{"formula": "Cd2Hg4SeS5", "sg": "P1", "xc": "SOGGA11", "cell volume per atom [A^3/atom]": 29.1}
{"formula": "Ta3Mo5", "sg": "Im-3m", "xc": "PET-OMat-S (machine-learned potential)", "cell volume per atom [A^3/atom]": 16.6}
{"formula": "Cs2CdTiO4", "sg": "I-4", "xc": "BEEF-vdW", "cell volume per atom [A^3/atom]": 21.8}
{"formula": "ZrTa5Mo6", "sg": "Immm", "xc": "PBEsol", "cell volume per atom [A^3/atom]": 16.5}
{"formula": "ordered Mg0.5Zn1.5Rh", "sg": "P21/m", "xc": "r2SCAN", "cell volume per atom [A^3/atom]": 14.1}
{"formula": "V5Mn6Si", "sg": "Cmmm", "xc": "r2SCAN", "remark": "doubtful", "cell volume per atom [A^3/atom]": 13.2}
{"formula": "HfZrTiTe6", "sg": "Cm", "xc": "rev-vdW-DF2", "cell volume per atom [A^3/atom]": 28.7}
{"formula": "Zr5Ti4Ir4", "sg": "I4/m", "xc": "PBEsol", "cell volume per atom [A^3/atom]": 18.3}
{"formula": "Fe2Ir5Ni2", "sg": "C2/m", "xc": "PET-OMat-S (machine-learned potential)", "remark": "not the ground state", "cell volume per atom [A^3/atom]": 13.3}
{"formula": "Zr3CoGe2", "sg": "Pnma", "xc": "r2SCAN", "cell volume per atom [A^3/atom]": 18.3}
{"formula": "Li2ZnGeS4", "sg": "Fmm2", "xc": "r2SCAN", "cell volume per atom [A^3/atom]": 19.7, "experiment": "Li2ZnGeS4 (Pc): volume 19.84 Å³/atom (296 K, diffraction)"}
{"formula": "MgCdSc3Ag", "sg": "I4/mmm", "xc": "HSE06", "cell volume per atom [A^3/atom]": 21.7}
{"formula": "Nb3VCu8", "sg": "C2/m", "xc": "PBEsol", "remark": "doubtful: it relaxed to a cell whose proportions differ from the given one's by over 8%", "cell volume per atom [A^3/atom]": 13.1}
{"formula": "FeCo6Ni2", "sg": "C2/m", "xc": "r2SCAN", "cell volume per atom [A^3/atom]": 10.8}
{"formula": "NbAu4", "sg": "I4/m", "xc": "PBEsol", "cell volume per atom [A^3/atom]": 17.0}
{"formula": "InGa2As2Sb", "sg": "Imm2", "xc": "PET-MAD-S 1.6 (machine-learned potential)", "cell volume per atom [A^3/atom]": 26.5}
{"formula": "yttrium zirconate (Y2Zr2O7)", "sg": "C2/m", "xc": "PET-OMAD-S+D3(BJ) (machine-learned potential)", "cell volume per atom [A^3/atom]": 15.7}
{"formula": "Cu2ZnZrSe4", "sg": "I-42m", "xc": "PET-OMat-S (machine-learned potential)", "cell volume per atom [A^3/atom]": 23.6}
{"formula": "PtZn4Ag4", "sg": "Cm", "xc": "HSE06", "cell volume per atom [A^3/atom]": 16.0}
{"formula": "NaPb4B3N6", "sg": "Im-3m", "xc": "HSE06", "cell volume per atom [A^3/atom]": 15.5}
{"formula": "Be2MgZnGe4N8", "sg": "Pm", "xc": "r2SCAN", "cell volume per atom [A^3/atom]": 10.4}
{"formula": "Zr3ScCo8Al4", "sg": "Pm-3m", "xc": "PBEsol", "cell volume per atom [A^3/atom]": 13.4}
{"formula": "ordered Ba0.125Ca0.375Sr0.5Cd", "sg": "R3m", "xc": "PET-OMat-S (machine-learned potential)", "cell volume per atom [A^3/atom]": 36.3}
{"formula": "Mg3PtAu2", "sg": "P4/mmm", "xc": "PET-MAD-S 1.6 (machine-learned potential)", "cell volume per atom [A^3/atom]": 16.9}